Computed values

Measurements on unstrained PbS0.5Se0.5 (alloy, Fm-3m) find a band gap of 0.33 eV (300 K).
Q: What does r²SCAN give for Pb2SeS [P4/mmm] (+4.5% shear strain between [001] and [110])?
A: The theoretical band gap is 0.41 eV.

Q: What does WC give for Hf3Zr3GaBi2 [P-62m]?
A: The theoretical band gap is 0.00 eV.